Calculated properties

TaEu3As3O in Pnma
functional: r²SCAN+rVV10
cell volume per atom: 25.4 Å3/atom
lab value: volume 26.89 Å³/atom (diffraction)

Cu2AgTeSe4 in I-42m
functional: r²SCAN+rVV10
cell volume per atom: 24.3 Å3/atom

Ag4Ba2Sb3As in P-4m2
functional: r²SCAN+rVV10
cell volume per atom: 25.9 Å3/atom

Ca2La3Ir2 in C2/m
functional: r²SCAN
cell volume per atom: 30.5 Å3/atom

La2Pt4GeAs3 in P-4m2
functional: r²SCAN
cell volume per atom: 19.7 Å3/atom

AuFe13Pr6 in I4/mcm
functional: r²SCAN
cell volume per atom: 19.1 Å3/atom

HfMnSe4 in P2/m
functional: r²SCAN+rVV10
cell volume per atom: 23.2 Å3/atom

NaSmCoWO6 in P21
functional: r²SCAN+U
cell volume per atom: 11.8 Å3/atom

ReDy2C2 in Pnma
functional: r²SCAN
cell volume per atom: 16.5 Å3/atom

Nb2LaN4 in Cmcm
functional: r²SCAN
cell volume per atom: 12.5 Å3/atom

Cu4Ca3Ra2TlO11 in Pmm2
functional: r²SCAN
cell volume per atom: 13.7 Å3/atom

YBaSi4 in Pbam
functional: r²SCAN
cell volume per atom: 22.9 Å3/atom

IrMgF6 in P312
functional: r²SCAN
cell volume per atom: 11.8 Å3/atom

TcAgNaCl6 in P-31c
functional: r²SCAN
cell volume per atom: 23.9 Å3/atom

VSc2FeO6 in P1
functional: r²SCAN+U
cell volume per atom: 11.0 Å3/atom

Ga6Ni6Zr in Immm
functional: r²SCAN
cell volume per atom: 13.1 Å3/atom

C5H4OS3 in P2_1/c
functional: r²SCAN+rVV10
cell volume per atom: 12.1 Å3/atom
lab value: volume 12.87 Å³/atom (294 K, diffraction)

MnZnBaSe3 in Cmcm
functional: r²SCAN+rVV10
cell volume per atom: 24.6 Å3/atom

Al2Ga3Zn in P-1
functional: r²SCAN
cell volume per atom: 16.8 Å3/atom

Fr2BrCl in R-3m
functional: r²SCAN+rVV10
cell volume per atom: 47.0 Å3/atom

NdZnTl in P63/mmc
functional: r²SCAN
cell volume per atom: 24.7 Å3/atom

Hf3Co4P4 in Immm
functional: r²SCAN
cell volume per atom: 13.0 Å3/atom

Au2MgSr2 in Immm
functional: r²SCAN
cell volume per atom: 27.8 Å3/atom

Ra2Fe(HP2O7)(P2O7) in P1
functional: r²SCAN+U
cell volume per atom: 13.4 Å3/atom